Task: estimate the DFT-HSE06 result for a (110) film of HfO4V (thickness ≈ 7 Å, indexed as {100} in the underlying tetragonal cell, Se substituted for the outermost O) (remark: doubtful: this k-mesh is coarse for a metal).
Answer: workfunction 6.10 eV

Task: estimate the DFT-PBEsol result for ordered MoGe0.5Si1.5(010) surface in Amm2 (4.6 Å thin film).
Answer: workfunction 4.32 eV

Task: estimate the DFT-PBEsol result for NiPtSi(110) surface in F-43m (7.8 Å thin film).
Answer: workfunction 5.07 eV

Q: What does DFT-PBE give for the (100) surface of Ni2GaAs in Pmn21 (3.5 Å film)?
A: The workfunction is 4.52 eV.

Q: What does DFT (LDA) give for ordered Ta0.6Nb0.4(001) surface in C2/m (15.4 Å thin film)?
A: The workfunction is 4.00 eV.

Q: What does DFT-r2SCAN give for NiSi2Ti(100) surface in Pmn2_1 (7.6 Å thin film)?
A: The workfunction is 4.34 eV.

Task: estimate the DFT (LDA) result for Ag3Ti(111) surface in Pm-3m (4.7 Å thin film).
Answer: workfunction 4.58 eV

Q: What does DFT-PBEsol give for rock-salt HfN(001) surface (6.7 Å thin film)?
A: The workfunction is 2.30 eV.
Measurements on HfN (Fm-3m) find a work function of 3.7 eV.

Q: What does DFT-PBE give for the (11-20) surface of LaY in R3m (5.5 Å film)?
A: The workfunction is 2.81 eV.

Task: estimate the DFT-r2SCAN result for B4Fe2Mo(001) surface in Immm (12.5 Å thin film) (remark: doubtful).
Answer: workfunction 4.36 eV

Q: What does DFT (LDA) give for Pt3V(111) surface in Pm-3m (9.0 Å thin film)?
A: The workfunction is 5.60 eV.

Q: What does DFT-PBE give for a (100) film of NiGe (about 8 Å thick)?
A: The workfunction is 4.60 eV.

Task: estimate the optB88-vdW result for a sheet of C in R-3m (1 monolayer).
Answer: workfunction 4.36 eV
When C (graphene monolayer, P63/mmc) is measured, the work function is 4.4 eV (monolayer, UPS).

Q: What does DFT (LDA) give for the point defect Pb(In) (next to 1 In and 3 Se) in a sheet of GaIn3SSe3 (x_Pb = 16.7%) (remark: doubtful)?
A: The workfunction is 4.71 eV.

Task: estimate the DFT-PBEsol result for AuGe2(311) surface in Fm-3m (3.7 Å thin film).
Answer: workfunction 4.79 eV

Task: estimate the MS2 result for a sheet of HfSeTe in P3m1 (3-layer) (remark: doubtful).
Answer: workfunction 5.01 eV